First-principles data

Compound  Symmetry  System  observed  Theory  Remark  Result
GaIr$_7$  No. 225  -  -  hybrid DFT (HSE06)  -  shear modulus (Hill average) 209.0 GPa; Young's modulus (Hill average) 524.6 GPa; elastic constant C11 573.8 GPa; elastic constant C12 248.9 GPa; elastic constant C44 247.4 GPa; Poisson's ratio (Hill average) 0.255
rutile SnO2  P42/mnm  -  band gap 3.5 eV (rutile)  GW (G0W0 from PBEsol)  -  calculated smallest direct gap 2.682 eV
Ga$_6$PtSr  No. 123  -  -  DFT (r2SCAN)  -  density of states within about 0.2 eV of the Fermi level 0.285 states/eV per atom
Ag$_{14}$IrCo  No. 65  -  -  DFT-PBEsol  -  volume 16.1 Å³ per atom
InTi$_4$As$_3$  No. 194  -  -  DFT-PBEsol  -  density of states within about 0.4 eV of the Fermi level 0.616 states/eV per atom
LuNa$_3$Cl$_6$  No. 148  -  -  WC  -  shear modulus (Hill average) 9.60 GPa; Young's modulus (Hill average) 24.97 GPa; elastic constant C11 30.88 GPa; elastic constant C12 14.62 GPa; elastic constant C13 15.37 GPa
OsSbP  No. 31  -  -  PBEsol0  -  calculated band gap 1.66 eV
Cu$_5$Mg  No. 189  -  -  DFT-PBEsol  -  volume 12.4 Å³ per atom
PtNa$_2$O$_3$  No. 12  -  PtNa2O3 (C2/c): volume 11.23 Å³/atom (diffraction)  DFT-PBEsol  -  volume 11.3 Å³ per atom
Sr$_2$SiS$_4$  No. 40  -  -  TPSS  doubtful  electron effective mass 1.18 electron masses
TaHfSi$_4$C$_6$  No. 8  -  -  DFT (LDA)  -  density of states within about 0.4 eV of the Fermi level 0.277 states/eV per atom
Ti3Ag3Au  Cmmm  -  -  DFT-PBEsol  -  density of states within about 0.4 eV of the Fermi level 0.635 states/eV per atom; spin polarisation near the Fermi level 7.87 %; largest spin moment on one atom 0.478 μB; energy relative to the Cmcm order with 56% unlike pairs -4.196 meV/atom
Cr5Al2CN2  R-3m  -  -  MACE-MPA-0 (machine-learned potential)  not the ground state  elastic constant C44 106.3 GPa; Poisson's ratio (Hill average) 0.246; longitudinal speed of sound in a polycrystal 7.285 km/s; transverse speed of sound in a polycrystal 4.226 km/s; elastic Debye temperature 639.0 K
Ga$_2$CuSbS$_2$  No. 119  -  -  DFT (r2SCAN)  -  density 4.914 g/cm³; mean distance to the nearest neighbour 2.387 Å; lattice constant a 3.996 Å; mean distance from the Sb site to its 4 nearest neighbours 2.574 Å
La$_2$SbSe  No. 227  -1.2% (001) biaxial strain  -  hybrid DFT (HSE06)  -  calculated band gap 0.00 eV
Ni$_3$PdPtCr$_5$  No. 38  -  -  DFT (r2SCAN)  doubtful  magnetic moment 0.34 μB per atom
NbPb$_2$AlO$_6$  No. 38  -  -  DFT-PBEsol  -  static dielectric constant 178.9
ZrS3  Cmcm  +1.5% uniaxial strain along [001]  unstrained ZrS3 (P21/m): hole mass 0.49 m_e (along a, nano-ARPES)  DFT (LDA)  -  hole mass (harmonic mean over directions) 2.147 m_e
C$_7$H$_7$NO$_3$S  No. 2  -  -  GW (G0W0 from r2SCAN)  -  calculated smallest direct gap 4.600 eV
IrNdSb  No. 109  at 3 GPa  -  DFT-PBEsol  doubtful: the cell may not be fully relaxed  lattice constant a 4.066 Å; lattice constant c 16.55 Å
HgCdBeS$_3$  No. 8  -  -  DFT-PBEsol  doubtful  static dielectric constant 12.4
Ni$_2$CaSb$_2$  No. 129  -  -  WC  -  density of states within about 0.2 eV of the Fermi level 0.554 states/eV per atom
ScSiGe  Cmcm  -  -  hybrid DFT (HSE06)  doubtful  density of states within about 0.2 eV of the Fermi level 0.348 states/eV per atom
antiferroelectric KCN  -  -  a = 4.187 Å (45 K, time-of-flight neutron powder diffraction, on the paper's own axes); KCN (cubic, Fm-3m): density 1.52 g/cm³ (298 K)  DFT-PBEsol  -  lattice constant a 4.156 Å; lattice constant b 6.074 Å; lattice constant c 5.276 Å; density 1.624 g/cm³; mean distance to the nearest neighbour 1.730 Å
MgIr2Ga2  P4/mbm  at 1.5 GPa  -  hybrid DFT (HSE06)  -  calculated band gap 0.00 eV
Zn$_4$MgS$_2$Se$_3$  No. 160  -  -  TPSS  -  calculated band gap 1.77 eV
PdRu$_3$Sc$_4$  No. 65  -  -  DFT (LDA)  doubtful: it includes the strain energy of another functional's geometry  energy relative to the P4/mmm order -7.810 meV/atom
La6UO12  R-3  +1.5% biaxial strain in the (0001) plane, other dimensions held  -  DFT-PBEsol  -  static dielectric constant 19.8
Ag$_2$LuLaO$_6$  No. 155  -  -  SevenNet-l3i5 (machine-learned potential)  -  volume 13.2 Å³ per atom
Ta$_5$Zr$_3$N$_6$  No. 12  -  -  HSE12+SOC  -  volume 12.3 Å³ per atom
SnIrTe  No. 14  -  -  sX-LDA  -  calculated smallest direct gap 0.650 eV; median energy of the optical transitions 2.737 eV
Sc2SbSe  R-3m  on the lattice of Sc2SbTe  -  hybrid DFT (HSE06)  -  density of states within about 0.2 eV of the Fermi level 0.439 states/eV per atom; mean Fermi velocity 5.583 10⁵ m/s